beta-Mg2Si: theory against experiment

Young's modulus
- calculated, revPBE+D3: 121 GPa
- calculated, r2SCAN: 119 GPa
- calculated, r2SCAN+D3(BJ): 124.6 GPa
- calculated, r2SCANh: 121 GPa
- calculated, PBEsol: 109.2 GPa
- calculated, PBE0: 118 GPa
- calculated, LDA: 114.7 GPa
- calculated, optB88-vdW: 108 GPa
- calculated, PBE: 107.3 GPa
- calculated, revTPSS: 110 GPa
- calculated, PET-MAD-S 1.6+D3(BJ) (machine-learned potential): 121.2 GPa
- calculated, B3LYP: 113 GPa
- calculated, HSE06+D3: 128 GPa
- calculated, HSE06: 116 GPa
- measured: 110 GPa (resonant ultrasound)
- measured: 117 GPa

C11
- calculated, MACE-MPA-0+D3(BJ) (machine-learned potential): 106.6 GPa
- calculated, OFR2: 126 GPa
- calculated, WC: 118.8 GPa
- calculated, PBE0: 128 GPa
- calculated, PBEsol: 119.2 GPa
- calculated, PET-OMat-S (machine-learned potential): 126.9 GPa
- calculated, BLYP: 111 GPa
- calculated, B3LYP: 124 GPa
- calculated, HSE06: 126 GPa
- calculated, rev-vdW-DF2: 116 GPa
- calculated, r2SCAN: 128.6 GPa
- calculated, optB88-vdW: 117 GPa
- calculated, PBE: 116.7 GPa
- calculated, revPBE+D3: 129 GPa
- measured: 121 GPa

Electron mass
- calculated, r2SCAN: 0.29 m_e
- measured: 0.46 m_e
- measured: 0.45 m_e (quoted in a review)

Lattice thermal conductivity at 300 K
- calculated, PET-OMat-S (machine-learned potential): 10.18 W/(m K)
- calculated, PET-MAD-S 1.6 (machine-learned potential): 11.32 W/(m K)
- calculated, PBEsol: 11.02 W/(m K)
- calculated, Boltzmann equation in r2SCAN: 12.44 W/(m K)
- calculated, Boltzmann equation in PBEsol: 10.6 W/(m K)
- calculated, Boltzmann equation in the hybrid HSE06, by the Boltzmann equation in HSE06: 11.63 W/(m K)
- calculated, Boltzmann equation in the hybrid HSE06: 11.63 W/(m K)
- calculated, r2SCAN: 12.92 W/(m K)
- calculated, Slack's formula on r2SCAN's elastic constants: 61.8 W/(m K)
- calculated, Boltzmann equation in PET-MAD, on a structure that the potential relaxed and DFT didn't, by the Boltzmann equation in a learned potential: 11.71 W/(m K)
- calculated, PET-OMAD-S (machine-learned potential): 10.57 W/(m K)
- measured: 7.9 W/(m K) (thermal conductivity, 300 K)
- measured: 8 W/(m K) (thermal conductivity, 300 K, lattice part, approximate)
- measured: 8.75 W/(m K) (thermal conductivity, 300 K, total thermal conductivity)
- measured: 7.78 W/(m K) (thermal conductivity, 300 K)

C12
- calculated, LDA: 26.66 GPa
- calculated, PBEsol: 24.96 GPa
- calculated, AM05: 24.98 GPa
- calculated, vdW-DF: 21.68 GPa
- calculated, SevenNet-l3i5 (machine-learned potential): 40.8 GPa
- calculated, BLYP: 19.1 GPa
- calculated, rev-vdW-DF2: 23.6 GPa
- calculated, PBE: 23.53 GPa
- calculated, r2SCAN: 23.46 GPa
- calculated, r2SCAN+D3(BJ): 25.5 GPa
- calculated, PET-OMAD-S (machine-learned potential): 23.81 GPa
- calculated, vdW-DF2: 19.7 GPa
- calculated, PBE0: 24.1 GPa
- calculated, BLYP+D3(BJ): 29.16 GPa
- measured: 22 GPa

Poisson's ratio
- calculated, PBEsol: 0.177
- calculated, PET-MAD-S 1.6+D3(BJ) (machine-learned potential): 0.178
- calculated, HSE06+D3: 0.166
- calculated, LAK: 0.155
- calculated, PBE0: 0.165
- calculated, PBE: 0.172
- calculated, rVV10: 0.17
- calculated, SevenNet-l3i5 (machine-learned potential): 0.31
- calculated, MACE-MPA-0+D3(BJ) (machine-learned potential): 0.235
- calculated, r2SCAN+D3(BJ): 0.162
- calculated, r2SCAN: 0.161
- calculated, vdW-DF2: 0.162
- calculated, CHGNet 0.3.0 (machine-learned potential): 0.434
- calculated, SCAN: 0.161
- measured: 0.18